Simulation summary

crystal; space group; system; theory; remark; result; measured
hexagonal zinc gold antimonide ZnAuSb; P63mc; -3% biaxial strain in the (0001) plane; GGA-PBEsol; -; volume 21 Å³ per atom; -
monoclinic Ag2Co2TeO6; C2/m; -; r2SCAN+SOC; -; "largest spin moment on one atom 2.668 μB; largest orbital moment on one atom, in size 0.093 μB"; -
Cs3CuGe4; Pmmn; -; r²SCAN; -; "density 4.391 g/cm³; mean distance to the nearest neighbour 2.921 Å; lattice constant a 7.260 Å; lattice constant b 13.23 Å; lattice constant c 5.926 Å; mean distance from the Cu site to its 4 nearest neighbours 2.480 Å"; -
rhombohedral vanadium telluride VTe2; R3m; at 0.5 GPa; LDA; doubtful: differences from other cells or methods may come from unequal k-meshes, smearings or other settings; net moment 0.2 μB per atom; -
monoclinic C14H24Sn2; C2/m; -; HISS; doubtful; mean electron mass 2.22 electron masses; -
tetragonal cesium lead bromide CsPbBr3; I4/mcm; -; SevenNet-0 (machine-learned potential); -; energy relative to the Pnma structure 7.81 meV/atom; -
Rh4NiAuZn6; I4/mmm; -; LDA; doubtful: it includes the strain energy of another functional's geometry; energy of formation -0.3 eV per atom; -
tetragonal Fe-Pt compound Fe3Pt; P4/mmm; -; OFR2; -; "density of states within about 0.2 eV of the Fermi level 0.876 states/eV per atom; spin polarisation near the Fermi level -68.26 %; largest spin moment on one atom 2.873 μB"; Fe3Pt (ordered fcc, Pm-3m): ordered moment = 2.7 μB (for Fe)
tetragonal Rh-Co compound Rh3Co5; I-4m2; -; r²SCAN; doubtful: it includes the strain energy of another functional's geometry; energy of formation 0.0 eV per atom; -
TaOI3; C2/m; -; r2SCAN+D3(BJ); doubtful; mean electron mass 4.15 electron masses; -
tetragonal Y-Ni-Pt compound Y4Ni3Pt; P4/mmm; -; HSE; -; computed band gap 0.0 eV; -
trigonal cesium molybdenum iodide Cs2MoI6; P-3m1; on the lattice of Cs2UI6; GGA-PBEsol; -; "mean distance to the nearest neighbour 3.022 Å; mean distance from the Mo site to its 6 nearest neighbours 2.754 Å"; -
monoclinic potassium bismuth niobium sulfide KBi2NbS6; C2/m; -; r²SCAN; -; mean electron mass 1.16 electron masses; -
trirutile LiNbWO6; -; -; HSE; -; volume 11 Å³ per atom; volume = 11.29 Å³/atom (diffraction)
monoclinic aluminum titanium oxide Al2Ti2O7; C2/m; -; QSGW; -; computed smallest direct gap 6.641 eV; -
BaIn4As2; C2/m; -; WC; -; density of states within about 0.2 eV of the Fermi level 0.414 states/eV per atom; -
tetragonal Mn-Fe-Au-Ga compound MnFeAu4Ga2; P4/mmm; on the lattice of MnFePt4Ga2; PBEsol+DMFT; -; "largest lasting moment of a d shell in the paramagnet 3.480 μB; largest instantaneous moment of a d shell 3.624 μB"; -
cubic Pt-Ir-Al compound PtIr3Al4; Im-3m; -; GGA-PBEsol; -; density of states within about 0.2 eV of the Fermi level 0.540 states/eV per atom; -
KrF3; P21/c; at 0.5 GPa; PET-MAD-S 1.6+D3(BJ) (machine-learned potential); without LO-TO splitting; top optical phonon 603 cm⁻¹; -
tetragonal Zr2V4TaMoGe4; I4mm; -; r²SCAN; -; bulk modulus 180 GPa; -
tetragonal TiIr; -; -2.4% uniaxial strain along [001], other dimensions held; OFR2; -; "density of states within about 0.2 eV of the Fermi level 0.922 states/eV per atom; mean Fermi velocity 4.298 10⁵ m/s; uniaxial stress, positive in tension -9.024 GPa"; -
CuCo5; Cmmm; -; HISS; -; net moment 1.6 μB per atom; -
C11H15AgCl2N2O2; P1; -; r2SCAN+D3(BJ)-ATM; doubtful; mean electron mass 6.03 electron masses; -
trigonal calcium lead bromide Ca2PbBr6; P-31m; -; rev-vdW-DF2; -; energy of formation -1.9 eV per atom; -